Simulation summary

Within HSE, SrAl2P2 in P6_3/mmc, No. 194 (lattice parameters set to SrAl2As2 values) is found to have a calculated smallest valence-to-conduction band gap at the same k-point of 1.520 eV.
ordered In0.5Ga1.5O3 in R-3, No. 148 (lattice parameters set to InAl3O6 values) was studied in HSE, where its calculated smallest valence-to-conduction band gap at the same k-point equals 4.894 eV. As measured, In0.5Ga1.5O3 (alloy, monoclinic beta-Ga2O3 type (dominant), C2/m) has a band gap of 4.55 eV (film).
Te2SeSO8 in Cm, No. 8 was studied in DD-r2SCANH, where its calculated smallest valence-to-conduction band gap at the same k-point equals 5.271 eV.
Within r2SCAN+D3(BJ)-ATM, Ba3CaSe4 in P4/mmm is found to have a calculated smallest valence-to-conduction band gap at the same k-point of 2.274 eV.
Within HSE, Li2SiSe3 in Imm2, No. 44 (lattice parameters set to Li2GeSe3 values) is found to have a calculated smallest valence-to-conduction band gap at the same k-point of 1.737 eV.
Within GGA-PBEsol, BaS3 in Aea2 is found to have a calculated smallest valence-to-conduction band gap at the same k-point of 0.964 eV. As measured, BaS3 (P-421m) has an optical gap of 2.6 eV (give or take 0.1, at room temperature, from a Tauc plot of transmittance, on a polycrystalline film).
Within r²SCAN, Na2LaBiSe4 in P2/m, No. 10 is found to have a calculated smallest valence-to-conduction band gap at the same k-point of 2.181 eV.
Within GW (G0W0 from r2SCAN), MoSTe in R3m, No. 160 ((0001) plane strained biaxially by +1%) is found to have a calculated smallest valence-to-conduction band gap at the same k-point of 1.724 eV.
HfSnGe2O8 in Cmmm, No. 65 was studied in LDA, where its calculated smallest valence-to-conduction band gap at the same k-point equals 1.953 eV.
YAgSSe in R-3m, No. 166 was studied in DD-r2SCANH, where its calculated smallest valence-to-conduction band gap at the same k-point equals 2.811 eV.
Rb2K2BeAsP in R3m, No. 160 was studied in WC, where its calculated smallest valence-to-conduction band gap at the same k-point equals 0.908 eV.
ScTlSnBr6 in P312, No. 149 (-1.5% strain applied along the [1-100] axis) was studied in HSE, where its calculated smallest valence-to-conduction band gap at the same k-point equals 3.640 eV.
Zn2SnPbSb4 in I-4 (at 6 GPa) was studied in HSE (remark: doubtful), where its calculated smallest valence-to-conduction band gap at the same k-point equals 0.407 eV.
ZnGaAlSe3Te in P1 was studied in evGW@r2SCAN, where its calculated smallest valence-to-conduction band gap at the same k-point equals 3.186 eV.
Within DSH, Lu2InBiO6 in R3, No. 146 is found to have a calculated smallest valence-to-conduction band gap at the same k-point of 4.375 eV.
ordered Ba1.5Sr0.5GeTe4 in Pm, No. 6 was studied in r2SCAN+D3(BJ)-ATM, where its calculated smallest valence-to-conduction band gap at the same k-point equals 0.923 eV.
InNbO4 in Pnc2 (-2.4% biaxial strain in the (001) plane) was studied in HSE, where its calculated smallest valence-to-conduction band gap at the same k-point equals 5.117 eV.
Within DD-PBE0, wurtzite MgSe in P6_3mc, No. 186 (uniaxially strained by +1.5% along [11-20], zero transverse strain) is found to have a calculated smallest valence-to-conduction band gap at the same k-point of 3.967 eV. As measured, unstrained MgSe (zinc blende, F-43m) has a band gap of 4.05 eV (300 K).
ordered Cd0.5Zn0.5S in R3m, No. 160 was studied in optB88-vdW, where its calculated smallest valence-to-conduction band gap at the same k-point equals 1.138 eV.
AuIn4AlTe8 in P-42m was studied in HISS, where its calculated smallest valence-to-conduction band gap at the same k-point equals 1.291 eV.
Ag2Cu2TiS4 in I-42m was studied in r²SCAN, where its calculated smallest valence-to-conduction band gap at the same k-point equals 1.930 eV.
KAg2YCl6 in R-3 (on the lattice of KAg2BiCl6) was studied in HSE, where its calculated smallest valence-to-conduction band gap at the same k-point equals 4.747 eV.
AuTaF6 in P4_2/mcm, No. 132 was studied in r²SCAN, where its calculated smallest valence-to-conduction band gap at the same k-point equals 2.131 eV.
Within LAK, calcite-type ScBO3 in R-3c, No. 167 is found to have a calculated smallest valence-to-conduction band gap at the same k-point of 5.095 eV.